Simulation summary

Calculations on Cl6 Ni1 Ra1 (R-3m) with r2SCAN+rVV10 yield an enthalpy of formation of -1.48 eV per atom.
Calculations on Y2 Zn17 (R-3m) with optB86b-vdW yield a mean atomic volume of 15.6 Å³/atom. In the lab, it shows a volume of 16.07 Å³/atom (diffraction).
With hybrid DFT (HSE06), we obtain for Cd1 Hg3 Mg1 Te5 (R3m) (P = 6 GPa) a calculated minimum direct energy gap of 0.876 eV.
With r2SCANh, we obtain for Ba1 Ca1 Mn1 O4 (I4mm) (ε_[001] = +1.5%, uniaxial) a calculated E_gap of 1.86 eV.
With rev-vdW-DF2, we obtain for Nb1 S7 Se1 W3 (P3m1) an enthalpy of formation of -0.96 eV per atom.
With SCAN+rVV10, we obtain for B1 Pd2 (Pnnm) (ε_[010] = -0.8%, uniaxial) an electronic DOS in a window of about ±0.2 eV centered on the Fermi energy of 0.262 states/eV per atom.
With DFT (r2SCAN), we obtain for Nb2Sn2S7Se (P3m1) an electronic DOS in a window of about ±0.4 eV centered on the Fermi energy of 0.325 states/eV per atom.
Calculations on Mg1 Mn2 S1 Se2 (Imm2) with hybrid DFT (HSE06) (remark: not the ground state) yield a density of 3.577 g/cc, a mean nearest-neighbour (NN) spacing of 2.519 Å, a lattice parameter a of 4.143 Å, a b-axis lattice constant of 4.152 Å, a cell length c of 17.50 Å and a mean distance between the manganese site and the 4 closest atoms of 2.544 Å.
With hybrid DFT (HSE06), we obtain for O12 Sc6 Te1 (R-3) a calculated E_gap of 5.53 eV.
Calculations on Au3 Mg4 (I4/mmm) (biaxial ε∥ = +3.6%, (110) plane) with rMS-RPBEl yield an electronic DOS in a window of about ±0.2 eV centered on the Fermi energy of 0.314 states/eV per atom.
With DFT (PBEsol), we obtain for Ag2 Si1 Te3 (Imm2) (ε_[100] = -1.5%, uniaxial) a calculated E_gap of 0.00 eV.
Calculations on Cu2 Nb1 O6 V1 (R3) with rev-vdW-DF2 yield a calculated minimum direct energy gap of 0.814 eV.
Calculations on Fe2 Y1 (Fd-3m) with HISS yield a calculated E_gap of 0.00 eV.
Calculations on rock-salt KBr (Fm-3m) (-3% uniaxial strain along [111]) with PET-MAD-S 1.6+D3(BJ) (machine-learned potential) yield an energy relative to the unstrained structure of 1.463 meV/atom and a uniaxial tensile stress (negative in compression) of -0.434 GPa.
With MACE-MPA-0 (machine-learned potential), we obtain for Mn1 Si1 Te4 Tl2 (I-42m) a Voigt–Reuss–Hill shear modulus of 10.48 GPa, a modulus of elasticity (Hill average) of 27.47 GPa, a Poisson's ratio (Voigt–Reuss–Hill average) of 0.311, a polycrystalline longitudinal elastic wave velocity vl of 2.455 km/s, a transverse sound velocity vt of the polycrystalline aggregate of 1.286 km/s and a Debye temperature derived from elastic moduli of 133.7 K.
Calculations on Cd3 Ga1 In4 Zr8 (I4/mmm) (ε_[001] = -1.5%, uniaxial) with DFT (r2SCAN) yield an average strain perpendicular to the loading direction of 0.575 %.